DFT results

Within GFN1-xTB (tight binding), InAs [Pa3̄, no. 205] is found to have a cell volume per atom of 24.0 A^3/atom. Experiment gives InAs (F-43m) a volume of 27.79 Å³/atom (diffraction).
VRu₈ [I4/mmm, no. 139] was studied in PET-OMat-S (machine-learned potential), where its cell volume per atom equals 13.8 A^3/atom.
Within PBEsol, K2NiF4-type Ca2GeO4 [I4/mmm] is found to have a cell volume per atom of 11.6 A^3/atom. In experiments on Ca2GeO4 (Pnma), the volume is 14.46 Å³/atom (295 K, diffraction).
Within optB86b-vdW, chalcopyrite MgSiAs₂ [I4̄2d, no. 122] is found to have a cell volume per atom of 23.8 A^3/atom.
Within HSE06, MgB2Se4 [I4/m] is found to have a cell volume per atom of 20.6 A^3/atom.
Mg₃Pt₂Sn₂ [R3̄m, no. 166] was studied in PBEsol, where its cell volume per atom equals 19.1 A^3/atom.
Within SevenNet-l3i5 (machine-learned potential), Ca₂SnSe₄ [Cmmm, no. 65] is found to have a cell volume per atom of 29.2 A^3/atom.
Within mBEEF, La₂Cu₂AlInGa₄ [Pmm2, no. 25] (-0.75% (100) biaxial strain) is found to have a cell volume per atom of 19.5 A^3/atom.
Mg₂Sc₂Pt₃ [R3̄m, no. 166] (-3% (0001) biaxial strain) was studied in PBEsol, where its cell volume per atom equals 17.7 A^3/atom.
Within PET-OMat-S (machine-learned potential), Fe₃PtPd₂Ni₂ [Amm2, no. 38] (+0.5% (010) biaxial strain) is found to have a cell volume per atom of 13.2 A^3/atom.
Within PBEsol, SrV10O15 [Cmce] is found to have a cell volume per atom of 9.7 A^3/atom. When SrV10O15 (Cmce) is measured, the volume is 10.29 Å³/atom (diffraction).
Within PBEsol, PbZnS₂ [I4̄2d, no. 122] is found to have a cell volume per atom of 22.5 A^3/atom.
Within r2SCAN, Ni₃Mn₃Ga₂ [Pmmm, no. 47] (remark: not the ground state; doubtful) is found to have a cell volume per atom of 12.7 A^3/atom.
Ag3InSb2 [Cmcm] was studied in PET-OMAD-S (machine-learned potential), where its cell volume per atom equals 22.7 A^3/atom.
RuP [Pnma, no. 62] was studied in SevenNet-0 (machine-learned potential), where its cell volume per atom equals 14.2 A^3/atom.
Within PBEsol, Ni₄ZnO₈ [R3̄m, no. 166] is found to have a cell volume per atom of 10.4 A^3/atom.